DFT results

compound, space group, case, observed, functional, atomic volume [Å^3/atom]
ZrTiVN3, P3m1, -, -, DFT (PBEsol), 9.8
Zn₃TlPAs₂, "P6̄m2, hexagonal", (0001)-plane biaxial strain: +1%, -, optB88-vdW, 23.2
stannite Cu₂CdSnSe₄, -, (001)-plane biaxial strain: +0.5%, unstrained Cu2CdSnSe4 (I-42m): volume = 24.26 Å³/atom (diffraction), PET-MAD-S 1.6 (machine-learned potential), 24.7
In₂Ga₅AlP₈, "P3m1, trigonal", +1% [11̄00] uniaxial strain, -, DFT (PBEsol), 21.5